Simulation summary

Within r2SCAN meta-GGA, tetragonal Hf2W (I4/mmm) (remark: without LO-TO splitting) is found to have a highest optical phonon frequency at Γ of 155 1/cm.

tetragonal Ti2Al3 (P4/m) was studied in DFT (PBEsol) (remark: without LO-TO splitting), where its highest optical phonon frequency at Γ equals 345 1/cm.

Within PET-OMat-S (machine-learned potential), monoclinic AlBiS2 (P2/c) (remark: without LO-TO splitting) is found to have a highest optical phonon frequency at Γ of 403 1/cm.

cubic RuPt (Pm-3m) (on the lattice of RuAl) was studied in DFT (PBEsol) (remark: without LO-TO splitting), where its highest optical phonon frequency at Γ equals 225 1/cm.

beta-hafnium nitride bromide (R-3m) was studied in HSE06+D3(BJ) (remark: without LO-TO splitting), where its highest optical phonon frequency at Γ equals 626 1/cm.

hexagonal ScInS2 (P63/mmc) (-1.5% biaxial strain in the (0001) plane) was studied in r2SCAN meta-GGA (remark: without LO-TO splitting), where its highest optical phonon frequency at Γ equals 379 1/cm.

hexagonal Ta2Ru2VN5 (P-6m2) was studied in PET-OMat-S (machine-learned potential) (remark: without LO-TO splitting), where its highest optical phonon frequency at Γ equals 641 1/cm.

tetragonal MoPd4 (I4/m) (+3% biaxial strain in the (001) plane, other dimensions held) was studied in DFT (PBEsol) (remark: without LO-TO splitting), where its highest optical phonon frequency at Γ equals 193 1/cm.

monoclinic ordered Y2As0.5Sb0.5Bi (P2/m) (on the lattice of Sc4AsSbBi2) was studied in PET-MAD-S 1.6 (machine-learned potential) (remark: without LO-TO splitting), where its highest optical phonon frequency at Γ equals 229 1/cm.

cubic indium (Pm-3n) was studied in DFT (PBEsol) (remark: without LO-TO splitting), where its highest optical phonon frequency at Γ equals 157 1/cm.

Within PET-OMAD-S (machine-learned potential), cubic Pd3Zn (Pm-3m) (+0.75% biaxial strain in the (001) plane) (remark: without LO-TO splitting) is found to have a highest optical phonon frequency at Γ of 228 1/cm.

Within DFT (PBEsol), alpha-gallium(III) oxide (remark: without LO-TO splitting) is found to have a highest optical phonon frequency at Γ of 671 1/cm. In experiments on Ga2O3 (corundum, R-3c), the highest zone-centre phonon is 686.7 cm⁻¹ (film, Raman scattering).